First-principles data

LiAgO (Cmmm)
functional: MACE-MPA-0 (machine-learned potential)
remark: doubtful: the cell and its end members may not have kept one structure
alloy formation enthalpy from the P42/mnm parent compounds Li2O and Ag2O: -47.94 meV atom⁻¹

RbScGeCl6 (P312)
functional: DSH
calculated band gap Eg: 6.34 eV

BaLaTe2 (R-3m), +1% isotropic strain within the (0001) plane
functional: PBEsol
volume per atom: 36.7 Å^3/atom

CaZn3SeTe3 (R3m), at 2 GPa
functional: r2SCAN
lattice parameter a: 4.319 Å
c-axis lattice parameter: 43.17 Å
D_calc: 4.986 g/cm3
mean nearest-neighbour distance: 2.589 Å
d_min(Te–first shell): 2.612 Å
longest Te–neighbour distance in the first coordination sphere: 2.644 Å

ordered AlTlS0.5Se1.5 (P3m1), ε_biax = -3% in the (0001) plane, all other strains zero
functional: r2SCAN
wavenumber of the lowest-lying optical phonon at the Brillouin zone centre (negative if imaginary): 33.37 cm-1

Rb2CdF2I2 (I4/mmm)
functional: HSE06
remark: without LO-TO splitting
maximum zone-center phonon frequency (no LO-TO splitting): 195 cm-1

Rh2PtGa (P4/mmm), on the lattice of Rh2PtSn
functional: HSE06
wavenumber of the lowest-lying optical phonon at the Brillouin zone centre (negative if imaginary): 87.10 cm-1

ordered Mg0.5Zn0.5O (C2/m), -3% strain along [010], no Poisson relaxation
functional: HSE06
calculated band gap Eg: 4.16 eV
expt.: Mg0.5Zn0.5O (alloy): band gap 4.5 eV (film, metastable solid solution)

CaAuMnSi2 (I-4m2)
functional: N12
C13: 71.23 GPa
C33: 187.1 GPa
C44: 64.03 GPa
maximum site-projected spin moment: 2.540 μ_B
Poisson's ratio (Hill): 0.253
longitudinal sound speed in the polycrystalline material: 4.869 km/s

ordered Mg0.25Cd0.75Se0.25Te0.75 (R3m)
functional: PBEsol
C13: 28.02 GPa
C33: 66.69 GPa
C44: 12.10 GPa
Poisson's ratio (Hill): 0.348
longitudinal sound speed in the polycrystalline material: 3.373 km/s
polycrystalline transverse sound velocity: 1.629 km/s

AcInS2 (P21/m)
functional: r2SCAN
calculated band gap Eg: 1.85 eV

MgTi2O4 spinel (Fd-3m), +2% isotropic strain within the (110) plane
functional: PBEsol
electronic density of states near the Fermi level (within about 0.4 eV): 0.597 states/eV per atom
energy difference ΔE with respect to the unstrained lattice: 6.939 meV atom⁻¹
average in-plane stress (σxx + σyy)/2 (tensile > 0): 5.185 GPa

ordered Pb2AsCl0.5Br0.5 (P2/m)
functional: r2SCAN+rVV10+SOC
formation energy from the elements: -0.51 eV per atom

Sc4HfCd (P4/mmm)
functional: PBEsol
B0: 68 GPa

AgCu2AsSe4 (I-42m), on the lattice of AgCu2AsS4
functional: PBEsol
wavenumber of the lowest-lying optical phonon at the Brillouin zone centre (negative if imaginary): -57.05 cm-1

Nb2Co3Ni3 (C222)
functional: MACE-MPA-0 (machine-learned potential)
formation energy from the elements: -0.18 eV per atom

Sr2Au3Ge (R-3m)
functional: HSE06
electronic density of states near the Fermi level (within about 0.2 eV): 0.408 states/eV per atom

Pb2SnS3 (Pmmn)
functional: PBEsol
lattice parameter a: 4.126 Å
unit-cell edge length b: 12.39 Å
c-axis lattice parameter: 5.882 Å
D_calc: 6.950 g/cm3
mean nearest-neighbour distance: 2.843 Å

AgRuAu2 (I-4m2)
functional: OFR2
electronic density of states near the Fermi level (within about 0.2 eV): 0.973 states/eV per atom
average band velocity magnitude at EF: 2.611 10⁵ m/s
degree of spin polarisation around EF: -55.59 %
maximum site-projected spin moment: 1.637 μ_B

CuCrO2 (Cmcm), +3% strain along [100], no Poisson relaxation
functional: LDA
magnetization M: 0.00 μ_B/atom

IrRhPt4Al6 (I4/mmm)
functional: PET-OMat-S (machine-learned potential)
remark: without LO-TO splitting
maximum zone-center phonon frequency (no LO-TO splitting): 353 cm-1

Sr2PdGe (Amm2)
functional: PBEsol
Poisson's ratio (Hill): 0.326
longitudinal sound speed in the polycrystalline material: 3.394 km/s
polycrystalline transverse sound velocity: 1.724 km/s
ΘD (elastic): 189.3 K

cubic SrRuO3 (Pm-3m)
functional: r2SCAN
volume per atom: 12.2 Å^3/atom
expt.: SrRuO3 (Pnma): volume 12.08 Å³/atom (diffraction)

Ni7Al (I4/mmm)
functional: PBEsol
wavenumber of the lowest-lying optical phonon at the Brillouin zone centre (negative if imaginary): 156.4 cm-1